DFT results

CdAlSiN3 in P21, +1.5% biaxial strain in the (100) plane
functional: SevenNet-0 (machine-learned potential)
energy relative to the unstrained structure: 5.309 meV/atom
half-trace of the in-plane stress tensor (compression negative): 4.863 GPa

orthorhombic silicon disulfide
functional: r2SCAN+D3(BJ)
V/N: 24.1 Å3/atom
measured: volume 24.96 Å³/atom (diffraction)

rhombohedral BaPdZn2 in R-3m
functional: OFR2
calculated band gap: 0.00 eV

rhombohedral ordered Cd0.25Hg0.75Te in R3m, at 1 GPa
functional: r2SCAN
unit cell dimension a: 4.613 angstrom
c lattice constant: 45.10 angstrom
ρ_calc: 7.340 g cm⁻³
avg. NN distance rNN: 2.821 angstrom
minimum first-shell distance around Cd: 2.818 angstrom
distance from Cd to its farthest first-shell neighbor: 2.820 angstrom

V3PtN in Pm-3m
functional: PBEsol
ΔHf: -0.91 eV atom⁻¹

AgMg2BO4 in I-42m
functional: PBEsol
ΔHf: -2.11 eV atom⁻¹

orthorhombic silicon carbide in Imm2, -1.6% equibiaxial strain in (100)
functional: GFN1-xTB (tight binding)
calculated minimum direct band gap: 1.792 eV
measured: unstrained SiC (cubic, F-43m): smallest direct gap 6.0 eV (300 K)

trigonal ZrSnS2Te2 in P3m1, +1.5% uniaxial deformation along [11-20]
functional: r2SCAN+D3(BJ)
lowest q = 0 optical phonon frequency ν_opt (minus sign if imaginary): 21.49 1/cm